Calculated properties

## CoCu (P4/nmm, no. 129)
DFT (PBE) results
E_f: 0.09 eV/atom

## Pt3Fe (P4/mmm, no. 123)
DFT (PBE) results
volume per atom: 14.9 Å^3/atom
lab value: Pt3Fe (Pm-3m): volume = 14.42 Å³/atom (diffraction)